vdW-DF3-opt2 run on BiTeCl [P63mc, hexagonal] finished: length of lattice vector a = 4.262 Å, length of lattice vector c = 12.480 Å; vs measured: a = 4.241 Å
HSE06+D3 run on NiHoSb [F-43m, cubic] (remark: 4f levels left out) finished: calculated direct band gap = 1.63 eV
optB88-vdW run on Tl2O [R-3m, rhombohedral] finished: calculated energy gap = 0.6 eV
hybrid DFT (HSE06) run on strontiofluorite (SrF2), r²SCAN-relaxed geometry finished: calculated energy gap = 9.0 eV
r²SCANh run on otavite (CdCO3) finished: formation enthalpy = -1.5 eV per atom; vs measured: formation enthalpy -750.6 kJ/mol
r²SCAN+rVV10 run on rock-salt EuTe [Fm-3m, cubic] finished: B_0 = 38 GPa; vs measured: bulk modulus 40 GPa
HSEsol run on Zn2CaP2 [P-3m1, trigonal] finished: length of lattice vector a = 3.997 Å, length of lattice vector c = 6.756 Å; vs measured: a = 4.038, c = 6.836 Å (CaAl2Si2 type, X-ray diffraction)
HSE06, corrected for spin-orbit coupling run on yellow-phase CsSnI3 [Pnma] finished: formation enthalpy = -1.0 eV per atom
vdW-DF2 run on ZrGeO4 [I41/a] finished: calculated direct band gap = 3.53 eV
DFT-PBE run on monoclinic GeP (remark: it relaxed far from the starting structure) finished: length of lattice vector a = 17.373 Å, lattice parameter b = 3.657 Å, length of lattice vector c = 10.019 Å, unit cell parameter beta = 110.30 °; vs measured: a = 15.14, b = 3.638, c = 9.19 Å (on the paper's own axes)
r²SCAN+D4 run on Cr3Si [Pm-3n, cubic] finished: B_0 = 161 GPa
DFT-PBEsol run on CsBiGeS4 [P21/c] finished: V/N = 28 Å³ per atom; vs measured: volume 28.72 Å³/atom (153 K, diffraction)
OFR2 run on PbTl4Te3 [I4/mcm, tetragonal] finished: formation enthalpy = -0.4 eV per atom
vdW-DF2 run on RbFeMo2O8 [P-3m1] (remark: in its own antiferromagnetic order) finished: net magnetic moment μ = 0.0 μ_B/atom
DFT (r2SCAN) run on Sr2V3O18Se5 [Pnma, orthorhombic] (remark: in its own antiferromagnetic order) finished: net magnetic moment μ = 0.0 μ_B/atom
AM05 run on K2EuSiSe5 [P21/c] finished: V/N = 28 Å³ per atom; vs measured: volume 28.44 Å³/atom (171 K, diffraction)
hybrid DFT (HSE06) run on zircon-type ZrSiO4, r²SCAN-relaxed geometry finished: calculated direct band gap = 6.73 eV
revPBE+D3 run on β-GaN finished: formation enthalpy = -0.5 eV per atom; vs measured: GaN (P63mc): formation enthalpy -160 kJ/mol, or -0.85 eV/atom
rev-vdW-DF2 run on YbB6 [Pm-3m, cubic] finished: calculated energy gap = 0.0 eV; vs measured: band gap 0.32 eV (cubic hexaboride (CsCl-type arrangement), single crystal, 30 K, ARPES with K-dosing and non-parabolic dispersion fits)
r²SCAN0 run on monoclinic CuF2 finished: V/N = 11 Å³ per atom; vs measured: volume 11.57 Å³/atom (diffraction)
AM05 run on Ti3GeC2 [P63/mmc, hexagonal] finished: length of lattice vector a = 3.059 Å, length of lattice vector c = 17.700 Å; vs measured: a = 3.07, c = 17.76 Å
DFT (r2SCAN) run on pyrite-type PtSb2 [Pa-3, cubic] finished: formation enthalpy = -0.5 eV per atom; vs measured: formation enthalpy -161 kJ/mol (at 298 K, by direct synthesis calorimetry)
DFT-PBEsol run on CdCl2-type NiCl2 (remark: in its own antiferromagnetic order) finished: net magnetic moment μ = 0.0 μ_B/atom
LAK run on GaAs finished: B_0 = 65 GPa; vs measured: bulk modulus 75.5 GPa
PBE0 run on orthorhombic perovskite ZrCaO3 finished: formation enthalpy = -3.4 eV per atom; vs measured: formation enthalpy -1766.9 kJ/mol, or -3.6625 eV/atom (perovskite, 298.15 K)
DFT-PBEsol run on hcp Dy [P63/mmc, hexagonal] finished: elastic stiffness coefficient c33 = 89.1 GPa, elastic stiffness coefficient c44 = 24.5 GPa, elastic stiffness coefficient c66 = 26.6 GPa; vs measured: C33 78.71 GPa (hexagonal, single crystal, 298 K), C44 24.3 GPa (hcp, single crystal, 298 K), C66 26.4 GPa (hexagonal, single crystal, 4.2 K)
r²SCAN0 run on chalcopyrite GaAgSe2, r²SCAN-relaxed geometry finished: calculated energy gap = 2.3 eV; vs measured: band gap 1.8 eV (chalcopyrite, 298 K)
PBE0 run on Ba2BiInSe5 [Cmc21], on the r2SCAN+rVV10 structure finished: calculated energy gap = 2.4 eV; vs measured: band gap 1.4 eV
B3LYP run on HgIn2Se4 [I-4] finished: length of lattice vector a = 6.104 Å, length of lattice vector c = 11.922 Å; vs measured: a = 5.764, c = 11.8 Å
r²SCAN+rVV10 run on KCl finished: atomisation energy per atom = 3.41 eV per atom; vs measured: cohesive energy 3.23 eV per atom (fcc)
revTPSS run on CrNaSi2O6 [C2/c, monoclinic] finished: V/N = 11 Å³ per atom; vs measured: volume 10.50 Å³/atom (297 K, diffraction)
r²SCAN0 run on Sn3HgCs2S8 [P212121, orthorhombic] finished: calculated direct band gap = 3.80 eV; vs measured: band gap 2.72 eV (orthorhombic)